PBE0@PBE predicts that B1 lead telluride (-0.5% biaxial strain in the (110) plane) has a calculated smallest direct gap of 1.644 eV. In the lab, unstrained PbTe (rocksalt, Fm-3m) shows a smallest direct gap of 0.32 eV (300 K).
DFT (PBEsol) predicts that a 2D form of GST124 has a calculated smallest direct gap of 0.517 eV.
r2SCAN0 predicts that Cu2ScGaO4 (P-3m1) has a calculated smallest direct gap of 4.450 eV.
DFT-LDA gives Li4NCl (R-3m) a calculated smallest direct gap of 1.926 eV.
rSCAN gives a 2D form of V2MoO8 a calculated smallest direct gap of 2.079 eV.
HSE06@PBE gives Mg2PBr (P-6m2) (+4.5% shear strain between [1-100] and [11-20]) a calculated smallest direct gap of 1.582 eV.
PBE+D4 predicts that MgCd5S3Se3 (P3m1) (-0.5% biaxial strain in the (0001) plane) has a calculated smallest direct gap of 0.805 eV.
PBEsol0 predicts that MoAsBr (R3m) (at 2 GPa) has a calculated smallest direct gap of 2.069 eV.
HSE03 gives Ge3P4 (P31c) a calculated smallest direct gap of 0.491 eV.
DFT (PBEsol) gives KScHf2Se6 (Amm2) (remark: doubtful: the gap is so narrow that the bands may be crossed or inverted) a calculated smallest direct gap of 0.777 eV.
HSE06@PBE gives BN (P-6m2) (-1.6% biaxial strain in the (0001) plane) a calculated smallest direct gap of 5.970 eV. In the lab, BN (hexagonal (layered), P63/mmc) shows a smallest direct gap of 6.42 eV (film, 300 K, photocurrent excitation spectroscopy).
GLLB-SC gives Al3P2As (C222) a calculated smallest direct gap of 2.543 eV.
GW (G0W0 from LDA) gives tetragonal BTO (-3% uniaxial strain along [001], other dimensions held) a calculated smallest direct gap of 3.798 eV. Experimentally, unstrained BaTiO3 (tetragonal, P4mm) has a smallest direct gap of 3.05 eV (single crystal, 298 K, from k^2 extrapolation, optical absorption edge).
DFT (PBE) gives SrHgPBr (Pmm2) (+2% uniaxial strain along [001]) a calculated smallest direct gap of 1.028 eV.
GLLB-SC predicts that GeBi4Te7 (P-3m1) (at 4 GPa) has a calculated smallest direct gap of 0.601 eV. Measurements on GeBi4Te7 (layered, alternating Bi2Te3 quintuple and GeBi2Te4 septuple layers, PbBi4Te7 type, P-3m1) at ambient pressure find a band gap of 0.17 eV (single crystal, 23 K, ARPES).
GW (G0W0 from LDA) predicts that sodium magnesium fluoride (Pm-3m) has a calculated smallest direct gap of 10.99 eV.
AM05 predicts that 4H-silicon carbide (at 12 GPa, started as P63mc (form 1)) has a calculated smallest direct gap of 3.257 eV. In experiments on SiC (cubic, F-43m) at ambient pressure, the smallest direct gap is 6.0 eV (300 K).
HSE06@PBE gives lead dihydride (Pnma) a calculated smallest direct gap of 1.594 eV.
DFT (PBEsol) gives Li2SbNbO6 (R-3) a calculated smallest direct gap of 3.156 eV.
DFT (PBEsol) gives rutile MnF2 (P42/mnm) (remark: doubtful) a calculated smallest direct gap of 1.976 eV. As measured, it has a band gap of 9.0 eV (rutile).
optB86b-vdW predicts that Na2CaNI (P4/mmm) (remark: doubtful: the gap is so narrow that the bands may be crossed or inverted) has a calculated smallest direct gap of 0.025 eV.
HSE06 hybrid DFT gives Ge2SiN4 (Cc) (-1% uniaxial strain along [010]) a calculated smallest direct gap of 4.401 eV.
rev-vdW-DF2 gives FePS3 (C2/m) (remark: not the ground state; doubtful: the gap is so narrow that the bands may be crossed or inverted) a calculated smallest direct gap of 0.192 eV.
B3LYP gives Mg2CdHg2S5 (I-4m2) a calculated smallest direct gap of 2.323 eV.
HSE06 hybrid DFT gives LiHTa2O6 (R3) (at 1.5 GPa) a calculated smallest direct gap of 5.147 eV.
PBE0@PBE predicts that perovskite sodium zinc fluoride has a calculated smallest direct gap of 7.247 eV.
HSE06 hybrid DFT gives cubic cadmium sulphide (F-43m) (-3% biaxial strain in the (001) plane) a calculated smallest direct gap of 2.164 eV. In experiments on unstrained CdS (zincblende, F-43m), the band gap is 2.4 eV (300 K, direct).
PW91 predicts that In2GeSiO7 (Cm) (-1% biaxial strain in the (010) plane) has a calculated smallest direct gap of 2.566 eV.
PBE0@PBE gives InAlN2 (P3m1) a calculated smallest direct gap of 2.265 eV. In the lab, Al0.5In0.5N (alloy, wurtzite, P63mc) shows an optical gap of 2.56 eV (film, sputtered on sapphire, degenerate n-type 10^20-10^21 cm-3, Burstein-Moss shifted).
HSE06 hybrid DFT predicts that ZrTiO4 (I-4m2) has a calculated smallest direct gap of 4.158 eV. Experimentally, ZrTiO4 (alloy, Pbcn) has a band gap of 3.65 eV (diffuse reflectance at room temperature).
PBE+D3 predicts that Na5AuO2S (P4/mmm) has a calculated smallest direct gap of 2.118 eV.
HSE06@PBE predicts that GaBNP (P-6m2) (+0.5% biaxial strain in the (0001) plane) has a calculated smallest direct gap of 1.358 eV.